According to hybrid DFT (HSE06), LiMn₂CuAs₂ (space group Ibam) has a computed band gap of 1.10 eV.

At the r²SCAN+rVV10 with independent particles and r²SCAN+rVV10's gap level, CsHgScSe₃ (space group Cmcm) (gap: own, wavelength: 2000, thickness: 500) shows an electronic permittivity by independent particles of 7.15.

According to r²SCAN with spin-orbit coupling, Ba₂Sb₂HF (space group Pm) has a band gap by r2SCAN with spin-orbit coupling of 0.00 eV and a topological band gap by r2SCAN of 0.00 eV.

According to G0W0@r²SCAN, LiNbOF₄ (space group C2) has a least direct gap by G0W0 from r2SCAN of 7.96 eV and an excess of the least direct gap over the band gap by G0W0 from r2SCAN of 0.02 eV.

According to DFT-PBEsol, LaTcSi₃ (space group I4mm) has a mean linear thermal expansion at 300 K in the full quasi-harmonic approximation by PBEsol of 8.9 10⁻⁶/K and a share of the other modes' expansion at 300 K that stiffening modes cancel, by PBEsol of 0.0 %.

At the r²SCAN+rVV10 level, Rb₂Au₃Bi (space group R3m) shows a magnetic moment of 0.00 μB/atom.

According to PBE, for the best-conducting or the mean polarisation, Hf2TaN4 (space group Cmmm) (wavelength: 633, thickness: 10) has an energy of the lowest plasmon for the best-conducting or the mean polarisation of 1.59 eV and a photon energy at which transitions between bands give an ε2 of 1 for the best-conducting or the mean polarisation of 0.60 eV.

According to r²SCAN, from the Fermi surface, Th₆Si₅Te₃ (space group R3̄m) has a mean plasma frequency of 3.91 eV.

According to r²SCAN+rVV10, CsGa₂I₇ (space group C2) has a volume of 42.2 Å³/atom.

At the DFT (r2SCAN) level, LiMgHg2 (space group Fm-3m) shows a volume of 19.4 Å³/atom.

At the DFT-PBEsol level, ScCoCuAl₅ (space group I4mm) shows a magnetic moment of 0.00 μB/atom.

At the r²SCAN+rVV10 level, SnTe (space group Cmc2₁) shows a volume of 32.3 Å³/atom. Measurements on SnTe (Fm-3m) find a volume of 31.55 Å³/atom (diffraction).

At the DFT (r2SCAN) level, antifluorite Mg₂Si shows an electronic permittivity by r2SCAN of 12.77. Experiment gives Mg2Si (Fm-3m) an electronic permittivity of 13.3.

At the DFT (r2SCAN) level, ScBe2Ge2 (space group P-3m1) shows a magnetic moment of 0.00 μB/atom.

At the hybrid DFT (HSE06) level, KLaBi₂O₆ (space group R3) shows a computed least direct gap of 1.63 eV.

At the DFT (r2SCAN) level, RbBaCuZrO₄ (space group P4/nmm) shows a static dielectric constant of 21.9.